| Crystal | Symmetry | System | Theory | Calculated E_gap [eV] | lab value |
|---|---|---|---|---|---|
| cubic WTe2 (tungsten telluride) | Pa-3 | - | PW91 | 0.00 | WTe2 (1T' monolayer, Pmn21): band gap = 0.06 eV (monolayer, film, ARPES) |
| β-GaS | P63/mmc | biaxial ε∥ = +1.5%, (0001) plane | HSE06@PBE | 2.15 | unstrained GaS (beta polytype, hexagonal, P63/mmc): band gap = 2.59 eV (77 K) |
| ZrWMo2N4 | P2/m | at 1.5 GPa | DFT-LDA | 0.00 | - |
| orthorhombic K2NiAs2 (potassium nickel arsenide) | Cmcm | biaxial ε∥ = +2.4%, (100) plane | HSEsol | 1.62 | - |
| tetragonal ordered Sr0.5Ca0.5TiO3 | P4/mmm | with the lattice vectors of SrCaZr2O6 | GGA-PBE | 1.48 | - |
| monoclinic ordered In0.25Ga0.75P | Cm | - | HSE06@PBE | 2.02 | - |
| tetragonal LiBiHf2O6 (lithium bismuth hafnium oxide) | P4/mmm | with the lattice vectors of LiBiTi2O6 | HSE | 3.72 | - |
| Na2PtO2 | Immm | -2.4% biaxial strain in the (001) plane | HSE06@PBE | 3.14 | - |
| orthorhombic Au2GeS3 | Fdd2 | - | PBE0@PBE | 1.93 | - |
| rhombohedral SnSi6C7 | R3m | [0001], [1-100] shear strain component = +4.5% | GGA-PBE | 0.61 | - |
| Ge2SiN4 | Imma | -1% biaxial strain in the (001) plane | HSE06@PBE | 3.42 | - |
| rhombohedral TiVO3 (titanium vanadium oxide) | R3c | - | GGA-PBE | 0.29 | - |